Rh5B4 (P63/mmc): calculated and measured properties

Lattice constant a: expt.: 3.306 Å (diffraction); 3.306 Å (hexagonal) | calculated: PBEsol 3.314 Å; r2SCAN 3.321 Å
Lattice constant c: expt.: 20.394 Å (hexagonal) | calculated: r2SCAN 20.32 Å; PBEsol 20.09 Å
Volume: expt.: 10.72 Å³/atom (diffraction) | calculated: r2SCAN 10.76 Å³/atom; PET-MAD-S 1.6 (machine-learned potential) 10.76 Å³/atom; MACE-MPA-0 (machine-learned potential) 10.92 Å³/atom; PBEsol 10.61 Å³/atom; PBE 10.92 Å³/atom; PET-OMat-S (machine-learned potential) 10.92 Å³/atom; PET-OMAD-S (machine-learned potential) 10.56 Å³/atom
Density: expt.: 9.6 g/cm³ (hexagonal, theoretical density from lattice) | calculated: PBEsol 9.696 g/cm³; r2SCAN 9.57 g/cm³; PBE 9.42 g/cm³